First-principles data

At the PBE level, the (11-20) surface of TeO3 (space group R-3c) (12.6 Å film) shows a computed band gap of 0.18 eV. Experimentally, bulk TeO3 (VF3-type rhombohedral (phase I, beta-TeO3), R-3c) has a band gap of 3.25 eV (powder).

At the HSEsol level, HfZrS4 (space group P2/m) shows a computed band gap of 1.40 eV.

According to HSE06, GaAl3PSb3(010) surface (space group Cm) (8.5 Å thick) has a computed band gap of 1.38 eV.

At the PBE+D3(BJ) level, a sheet of PbTiCl6 (space group R3) (2 layers) shows a computed band gap of 1.96 eV.

At the LAK level, HfPtSi (space group Pnma) shows a computed band gap of 0.00 eV.

At the PBE0+D3(BJ)-ATM level, a sheet of Al4TeSeS2 shows a computed band gap of 2.90 eV.

According to PBEsol, the (010) surface of SnSi2Ge3 (space group Imm2) (6.1 Å film, hydrogen-capped) has a computed band gap of 0.91 eV.

According to PBE+U, ordered Cd0.25Zn0.75O (space group Amm2) has a computed band gap of 0.87 eV. Experimentally, Cd0.25Zn0.75O (alloy, P63mc) has a band gap of 2.46 eV (film, near-band-edge luminescence).

According to WC, the (010) surface of GeZrO4 (space group P21/m) (7.4 Å film) has a computed band gap of 3.19 eV.

According to vdW-DF-cx, the (110) surface of Li4SrN2 (space group I41/amd) (4.0 Å film) has a computed band gap of 0.00 eV.

According to RPBE, Ga2AsN (space group P-4m2) has a computed band gap of 0.00 eV.

At the HSE06@PBE level, Cs2Pd2PtSe4 (space group Fmmm) shows a computed band gap of 1.82 eV.